First-principles data

Formula; Space group; Case; measured; Theory; Remark; Net magnetic moment [μB per atom]
MnPt2Co3; C2/m; +1.5% uniaxial strain along [010]; -; HSE06; doubtful: the cell isn't fully relaxed; 1.86
Cr3MnO8; Cm; -; -; PBEsol; -; 0.75
MnFe2Sn; P4/mmm; -; MnFe2Sn (P63/mmc): saturation moment per atom = 1.468 μB (polycrystal, 10 K); OFR2; -; 0.30
IrCo2PdGa4; C2/m; C2/m order; -; HSEsol; -; 0.36
TiNiCo2; P4/mmm; at 7.5 GPa; -; PBEsol+SOC; -; 0.38
Y2Co6Al3B; P-6m2; -3% uniaxial strain along [0001]; -; r²SCAN; doubtful; 0.29
Pt2PdFe9; P4/mmm; -; -; vdW-DF2; -; 1.88
CrCdO6I; P312; -; -; HSE06; -; 0.33
LaFe2Si; P63/mmc; -; -; r²SCAN; -; 0.80
SrCuO2; Cmcm; -; -; OFR2; -; 0.17
Sr3RuFe2O9; P-3m1; +1% biaxial strain in the (11-20) plane; -; PBEsol; -; 0.65
Sn2VMo2Te10; P-3m1; -; -; r2SCAN+SOC; -; 0.37
L12 TiCo3; -; +2.4% uniaxial strain along [111], other dimensions held; -; r²SCAN; doubtful; 0.70
MnAu3; I4/mmm; -; -; r²SCAN; not the ground state; 1.15
Mn2GeBr6; C2/m; -; -; r²SCAN; -; 1.11
MnRh5Cu2; I4/mmm; -; -; r2SCAN+rVV10; -; 0.32